Q: What does r2SCAN+U give for Na4BiNiO6 in C2, monoclinic (remark: the magnetic order is undecided)?
A: The largest site-resolved magnetic moment is 1.08 μ_B, the μ_0M is 0.08 T and the min(E_non-FM) − E_FM is 0.0 meV per magnetic atom.

Q: What does r2SCAN give for NaMnTe2 in Pc, monoclinic?
A: The largest site-resolved magnetic moment is 4.22 μ_B, the μ_0M is 0.00 T, the abs(P(E_F)) is 0.0 % and the min(E_non-FM) − E_FM is -9 meV per magnetic atom.

Q: What does r2SCAN+rVV10 give for Cs2PbPdCl6 in Fm-3m, cubic?
A: The largest site-resolved magnetic moment is 1.09 μ_B, the μ_0M is 0.00 T and the min(E_non-FM) − E_FM is -125 meV per magnetic atom.

Q: What does r2SCAN give for KFeO(SO4) in Cc, monoclinic?
A: The largest site-resolved magnetic moment is 3.52 μ_B, the μ_0M is 0.00 T and the min(E_non-FM) − E_FM is -311.5 meV per magnetic atom.

Task: estimate the r2SCAN+U result for CaMoF6 in P42/nnm, tetragonal (remark: the magnetic order is undecided).
Answer: largest site-resolved magnetic moment 1.10 μ_B, μ_0M 0.00 T and min(E_non-FM) − E_FM -1 meV per magnetic atom

Task: estimate the PBE result for LiFePd2 in Fm-3m, cubic.
Answer: largest site-resolved magnetic moment 3.23 μ_B, μ_0M 0.79 T, abs(P(E_F)) 73 % and min(E_non-FM) − E_FM 37 meV per magnetic atom

Task: estimate the r2SCANh result for delafossite CuFeO2 in R-3m.
Answer: largest site-resolved magnetic moment 3.99 μ_B, μ_0M 0.00 T and min(E_non-FM) − E_FM -1 meV per magnetic atom
When it is measured, the ordered moment is 4.4 μB (for Fe, by neutron diffraction) and the saturation moment per atom is 1.25 μB (delafossite, rhombohedral, powder, in a saturating field, 8 K, pulsed-field magnetization).

Q: What does r2SCAN+U give for RbVMoCl6 in P3m1, trigonal?
A: The largest site-resolved magnetic moment is 2.42 μ_B, the μ_0M is 0.00 T and the min(E_non-FM) − E_FM is -358 meV per magnetic atom.